Simulation summary

Formula  Symmetry  Theory  Volume per atom [Å³ per atom]  experiment
Ba2LaUO6  P21/c  DFT (r2SCAN)  17.6  -
copper magnesium scandium sulfide CuMg2ScS4  P4/mmm  DFT (r2SCAN)  17.3  -
SrGeO2(OH)2  Fdd2  r2SCAN+rVV10  11.4  -
La-Rh-Al compound LaRh2Al3  Cmcm  DFT (r2SCAN)  18.4  -
U-Fe-Ga compound UFeGa  P-62m  DFT (r2SCAN)  17.2  -
cesium lanthanum fluoride CsLaF4  P4/mmm  r2SCAN+rVV10  19.4  -
hollandite-type KIr4O8  I4/m  DFT-PBEsol  12.3  volume = 12.23 Å³/atom (110 K, diffraction)
alpha-MnSO4  -  r2SCAN+U  11.7  volume = 12.09 Å³/atom (diffraction)
scandium rhodium boride Sc3Rh5B2  P4/mbm  DFT (r2SCAN)  13.8  volume = 13.68 Å³/atom (diffraction)
sodium strontium tin iodide Na2SrSnI6  P2_1/m  DFT (r2SCAN)  49.5  -
RbLi4F5  Cmmm  r2SCAN0  10.8  -
KYbSi2O6  C2/c  DFT (r2SCAN)  12.9  -
Mg2InO2(BO3)  Pm  DFT (r2SCAN)  10.4  -
NaAg2SbS4  I222  r2SCAN+rVV10  23.3  -
KCuCoF7  Pc  r2SCAN+U  13.0  -
Si2(CN2)N2  Aea2  r2SCAN+rVV10  13.1  -